Simulation summary

FLi (space group Fm-3m), uniaxial [001] strain of +1.6% by WC (remark: doubtful) -> hole mass (harmonic mean over directions) 2.411 m_e
La2Ag3Pd3Al4 (space group Amm2), -2.4% biaxial strain in the (100) plane by r²SCAN -> volume 18.7 Å³/atom
O9Pb3SnTi2 (space group P4mm) by HSE -> calculated band gap 2.89 eV
NiAs-type AsTi (space group P6_3/mmc), +1.6% biaxial strain in (0001), no Poisson relaxation by GGA-PBEsol -> lowest optical phonon at the zone centre (negative if imaginary) 183.0 cm⁻¹
Co4MoRu2W (space group Amm2) by GGA-PBEsol -> volume 12.0 Å³/atom
ordered AlP0.5As0.5 (space group R3m) by GGA-PBE -> calculated band gap 1.32 eV
BaCaHfO6Zr (space group Pm), uniaxial [100] strain of +1% by GGA-PBEsol -> calculated smallest direct gap 3.685 eV
CuAl (space group R-3m) by r²SCAN -> bulk modulus 124 GPa
HfO8TiZr2 (space group I-4), (001) biaxial strain, ε = +3% by HSE -> calculated smallest direct gap 4.898 eV
hexagonal La2O3, (0001) biaxial strain, ε = -1.6% by GGA-PBE -> energy relative to the unstrained cell 6.301 meV/atom, mean in-plane stress, positive in tension -3.838 GPa
S4VW (space group P-6m2) by PBE+D3(BJ) -> formation energy -0.97 eV/atom
CaZn2As2 (space group P-3m1) by CHGNet 0.3.0 (machine-learned potential) -> volume 21.6 Å³/atom [expt.: volume 21.03 Å³/atom (diffraction)]
Lu2ScAlO6 (space group I4/m), at 4 GPa by r²SCAN -> volume 10.7 Å³/atom
NaLiBi2O6 (space group R3), on the lattice of NaLiNb2O6 by GGA-PBEsol -> mean distance to the nearest neighbour 2.032 Å, mean distance from the Bi site to its 6 nearest neighbours 2.089 Å
Ta2GaAl (space group Pmmm) by GGA-PBEsol -> density of states within about 0.2 eV of the Fermi level 0.387 states/eV per atom, mean Fermi velocity 5.684 10⁵ m/s
KLaRu2S6 (space group P4/mmm) by GGA-PBE (remark: doubtful) -> spin polarisation near the Fermi level -1.62 %, largest spin moment on one atom 0.939 μB
CoIrSi4 (space group R-3m) by GGA-PBE -> formation energy -0.47 eV/atom
CoRuSi4 (space group P4/mmm), at 16 GPa by PET-OMat-S (machine-learned potential) -> volume 12.9 Å³/atom
AgCoPtRu (space group Pmmm), at 1.5 GPa by GGA-PBEsol -> density of states within about 0.2 eV of the Fermi level 1.490 states/eV per atom, mean Fermi velocity 2.568 10⁵ m/s, spin polarisation near the Fermi level -25.05 %, largest spin moment on one atom 1.693 μB
Sr2TiNbO6 (space group P4/mmm) by GGA-PBEsol -> density of states within about 0.2 eV of the Fermi level 0.189 states/eV per atom
ScTe (space group P63/mmc), +3% uniaxial strain along [0001] by GGA-PBEsol -> energy relative to the unstrained cell 3.288 meV/atom, uniaxial stress, positive in tension 1.537 GPa
2H-CSi (space group P6_3mc), starting from the wurtzite structure by PBE+D3 (remark: doubtful: it includes the strain energy of another functional's geometry) -> formation energy -0.28 eV/atom [expt.: CSi (cubic, beta, F-43m): formation enthalpy -65.3 kJ/mol (298.15 K)]
Ag3In3Sb2 (space group Pmm2) by PW91 -> density of states within about 0.2 eV of the Fermi level 0.407 states/eV per atom
B2InMn2 (space group Cmmm), strained +5.4% in shear between [001] and [100] by GGA-PBEsol (remark: doubtful) -> longest distance from In to its first shell of neighbours 2.892 Å
BiNaO6Ti2 (space group R3), at 4 GPa by LDA -> volume 11.0 Å³/atom
Pb3Sn (space group R3m) by SevenNet-l3i5 (machine-learned potential) -> lowest optical phonon at the zone centre (negative if imaginary) 16.38 cm⁻¹
Co2Ni3Si10 (space group Immm), +2% biaxial strain in the (001) plane by GFN1-xTB (tight binding) -> energy relative to the unstrained cell 4.818 meV/atom, mean in-plane stress, positive in tension 2.705 GPa
KPb2PF2 (space group P-6m2), at 2 GPa by GGA-PBE -> volume 22.6 Å³/atom
B5N8Sc3 (space group Imm2) by PBE+D3(BJ) -> volume 9.5 Å³/atom
Al6As3PSb2 (space group Pmm2) by LDA -> formation energy -0.34 eV/atom
Fe2Mn2N (space group Cmmm), uniaxial [001] strain of -1.5% by GGA-PBEsol -> volume 10.0 Å³/atom
NbSe2, two-dimensional crystal by LDA -> density of states within about 0.4 eV of the Fermi level 0.526 states/eV per atom